Computed values

magnesium niobium boride MgNbB$_{4}$ (P6/mmm, No. 191) | r²SCAN | enthalpy of formation: -0.51 eV atom⁻¹
Li2ZnIn2 (I41/amd) | r²SCAN | width of the transparency window above the lowest plasmon: 0.00 eV | width of the hyperbolic energy window: 0.00 eV | C*$_{ab}$: 35 | CIELAB L*: 74 | redness (a*): 33 | CIE 1976 colour parameter b*: 11
cubic potassium antimonide (Fm$\bar{3}$m, No. 225) | r2SCAN+rVV10 | cell volume per atom: 36.8 Å³ per atom [measured: volume 38.29 Å³/atom (diffraction)]
K3CuAu2As2 (C2/m), gap: HSE06, wavelength: 589, thickness: 500 | r2SCAN with independent particles and HSE06's gap | polarization anisotropy of the absorption onset: 1.00 eV | absorption coefficient at 589 nm: 7.21 per μm | theoretical maximum solar cell efficiency for a film 500 nm thick: 27.1 % | electronic contribution to the relative permittivity at the independent-particle level: 8.04